DFT results

Calculations on AlAs$_2$Ga$_3$PSb in P1 with r²SCAN yield an enthalpy of formation of -0.42 eV per atom.
With rev-vdW-DF2, we obtain for CdPb$_4$STe$_4$ in R3m an enthalpy of formation of -0.50 eV per atom.
With r²SCAN+rVV10, we obtain for AsMg$_2$PSe$_6$ in R3 an atomic volume of 24.3 Å3/atom.
Calculations on NbO$_7$Sc$_2$Ti in Cm with PBEsol+DMFT yield a largest long-lived d-shell local moment in the paramagnetic state of 0.275 μB, a highest instantaneous on-site magnetic moment of the d electrons of 1.431 μB and a mass enhancement m*/m of 1.404.
With r²SCAN, we obtain for Pb$_2$S$_3$Sr in P$\bar{3}$m1 (remark: without LO-TO splitting) a highest Γ-point phonon frequency of 248 cm⁻¹.
With SevenNet-0 (machine-learned potential), we obtain for Bi$_2$Mn$_2$Sr in P$\bar{3}$m1 (remark: not the ground state) a single-crystal elastic constant C11 of 43.42 GPa, a single-crystal elastic constant C12 of 22.60 GPa, a single-crystal elastic constant C13 of 25.55 GPa, a single-crystal elastic constant C33 of 46.52 GPa and a single-crystal elastic constant C44 of -10.51 GPa.
In the lab, Cu2S4SiZn (orthorhombic, wurtzite-derived, Pmn21) shows a band gap of 3.04 eV. With HSE06, we obtain for kesterite Cu$_2$S$_4$SiZn a theoretical band gap of 2.99 eV.
Calculations on AsIn$_2$ in P6$_3$/mmc with r²SCAN+SOC yield an enthalpy of formation of 0.03 eV per atom.
With WC, we obtain for BrI$_3$O$_2$Sr$_4$ in Cm a conduction-band effective mass of 0.30 m₀.
Calculations on Cu$_2$MgSSe$_3$Si in Cm with r²SCAN yield a lowest optical phonon frequency at Γ (imaginary shown as negative) of 65.34 cm⁻¹, a mean electronic dielectric constant ε$_∞$ of 6.887 and a long-wavelength index of refraction (isotropic average) of 2.624.
Calculations on AlW$_2$ in I4/mcm with r²SCAN yield a N(E) within ~0.2 eV of E$_F$ of 0.515 states/eV per atom, a VRH shear modulus G of 119.4 GPa, an E$_{VRH}$ of 308.6 GPa, a single-crystal elastic constant C11 of 377.0 GPa, a single-crystal elastic constant C12 of 219.8 GPa and a single-crystal elastic constant C13 of 153.7 GPa.
With MN15, we obtain for CdHg$_4$MgTe$_6$ in P3m1 ((0001) biaxial strain, ε = +1%) a theoretical lowest direct bandgap of 1.126 eV.
With r²SCAN, we obtain for Be$_4$S$_5$Se$_3$Zn$_4$ in R3m a crystal density of 3.988 g/cm3, an average nearest-neighbor distance ⟨d$_{NN}$⟩ of 2.224 Å, a unit cell dimension a of 3.703 Å, a c-axis lattice parameter of 73.07 Å and a Be-site bond length averaged over the 4 nearest neighbours of 2.225 Å.
Calculations on LiCu2PSe4 in I-42m with PBEsol yield a theoretical band gap of 0.80 eV.
Calculations on Se$_2$V$_3$ in I4/mmm (in the Nb$_3$Se$_2$ lattice) with vdW-DF-cx yield a N(E) within ~0.2 eV of E$_F$ of 1.075 states/eV per atom.
With PET-OMAD-S (machine-learned potential), we obtain for BePb$_3$Sn$_2$Te$_6$ in C2/m an atomic volume of 30.1 Å3/atom.
Calculations on KScTe$_2$ in P$\bar{3}$m1 with PET-OMat-S (machine-learned potential) (remark: without LO-TO splitting) yield a highest Γ-point phonon frequency of 235 cm⁻¹.
Calculations on BrCl$_5$Cs$_2$Sn in I4mm with PBEsol+D3 yield an atomic volume of 30.9 Å3/atom.
With PBEsol, we obtain for CdCu$_4$O$_6$Sr in Pmm2 a N(E) within ~0.4 eV of E$_F$ of 0.295 states/eV per atom.
Calculations on MoZnB4 in Immm with PBEsol (remark: without LO-TO splitting) yield a highest Γ-point phonon frequency of 914 cm⁻¹.
Calculations on AgCuFr$_2$Te$_4$Ti in C222 with HISS+SOC yield an atomic volume of 35.8 Å3/atom.
Calculations on AgAl4 in C2/m with PBEsol yield an atomic volume of 16.3 Å3/atom.
As measured, AuZn (Pm-3m) has a volume of 15.58 Å³/atom (diffraction). With SG4, we obtain for AuZn in P4/nmm an atomic volume of 15.7 Å3/atom.
Calculations on Ba$_2$O$_6$SnTa in P4/mmm (uniaxially strained by +1.5% along [110], zero transverse strain) with HSE06 yield a theoretical band gap of 0.00 eV.